{"compound": "MgZnO2", "space_group": "P1", "system": "Cm order with 58% unlike pairs", "method": "DFT-PBE", "density [g/cm³]": 4.117, "mean distance to the nearest neighbour [Å]": 1.988}
{"compound": "NbTaP2", "space_group": "#187", "method": "DFT-PBE", "density [g/cm³]": 8.590, "mean distance to the nearest neighbour [Å]": 2.514, "lattice constant a [Å]": 3.503, "lattice constant c [Å]": 12.21, "mean distance from the P site to its 6 nearest neighbours [Å]": 2.535}
{"compound": "FeRuLa2Si2", "space_group": "#115", "method": "DFT-PBEsol", "density [g/cm³]": 6.793, "mean distance to the nearest neighbour [Å]": 2.590, "lattice constant a [Å]": 4.135, "lattice constant c [Å]": 7.019, "mean distance from the La site to its 10 nearest neighbours [Å]": 3.159}
{"compound": "Zn6Se5Te", "space_group": "#146", "method": "DFT (LDA)", "density [g/cm³]": 5.613, "mean distance to the nearest neighbour [Å]": 2.431, "lattice constant a [Å]": 6.903, "lattice constant c [Å]": 19.67, "mean distance from the Zn site to its 4 nearest neighbours [Å]": 2.448}
{"compound": "sodium aurate (NaAuO2)", "space_group": "#12", "method": "DFT-PBE", "density [g/cm³]": 7.374, "mean distance to the nearest neighbour [Å]": 2.135, "lattice constant a [Å]": 6.840, "lattice constant b [Å]": 3.050, "lattice constant c [Å]": 6.240, "β of the conventional cell [°]": 119.3}
{"compound": "2-manganese tetraphosphide", "method": "DFT-PBEsol", "density [g/cm³]": 4.191, "mean distance to the nearest neighbour [Å]": 2.198, "lattice constant a [Å]": 5.061, "lattice constant b [Å]": 5.770, "lattice constant c [Å]": 5.805, "shortest distance from Mn to another atom [Å]": 2.199, "expt.": "density = 4.065 g/cm³ (triclinic 2-layer (2L), 298 K, X-ray density), a = 5.861, b = 5.104, c = 5.836 Å (diffraction, on the paper's own axes)"}
{"compound": "rock-salt barium telluride", "system": "under uniaxial strain of +2.4% in the [001] direction", "method": "DFT-PBE", "density [g/cm³]": 4.851, "mean distance to the nearest neighbour [Å]": 3.534, "shortest distance from Ba to its first shell of neighbours [Å]": 3.534, "longest distance from Ba to its first shell of neighbours [Å]": 3.630, "mean transverse strain [%]": -0.282, "expt.": "unstrained BaTe (Fm-3m): density = 5.13 g/cm³ (298 K)"}
{"compound": "Cs2GeI6", "space_group": "#225", "system": "under uniaxial strain of -1.2% in the [110] direction", "method": "DFT-PBEsol", "density [g/cm³]": 5.035, "mean distance to the nearest neighbour [Å]": 3.031, "shortest distance from Ge to its first shell of neighbours [Å]": 2.766, "longest distance from Ge to its first shell of neighbours [Å]": 2.770}
{"compound": "ReSnSTe3", "space_group": "#156", "method": "r²SCAN+rVV10", "density [g/cm³]": 7.971, "mean distance to the nearest neighbour [Å]": 2.896, "lattice constant a [Å]": 3.291, "lattice constant c [Å]": 15.99, "mean distance from the Sn site to its 6 nearest neighbours [Å]": 3.291}
{"compound": "In2AgLiS4", "space_group": "#82", "method": "DFT-PBEsol", "density [g/cm³]": 4.249, "mean distance to the nearest neighbour [Å]": 2.443, "lattice constant a [Å]": 5.742, "lattice constant c [Å]": 11.21, "mean distance from the S site to its 4 nearest neighbours [Å]": 2.467}
{"compound": "Hf3GeO8", "space_group": "#115", "method": "DFT-r2SCAN", "density [g/cm³]": 9.480, "mean distance to the nearest neighbour [Å]": 1.991, "lattice constant a [Å]": 3.498, "lattice constant c [Å]": 10.54, "mean distance from the Ge site to its 4 nearest neighbours [Å]": 1.950}
{"compound": "NbTaC2", "space_group": "#187", "method": "DFT-PBEsol", "density [g/cm³]": 10.90, "mean distance to the nearest neighbour [Å]": 2.256, "lattice constant a [Å]": 3.028, "lattice constant c [Å]": 5.713, "mean distance from the C site to its 6 nearest neighbours [Å]": 2.258}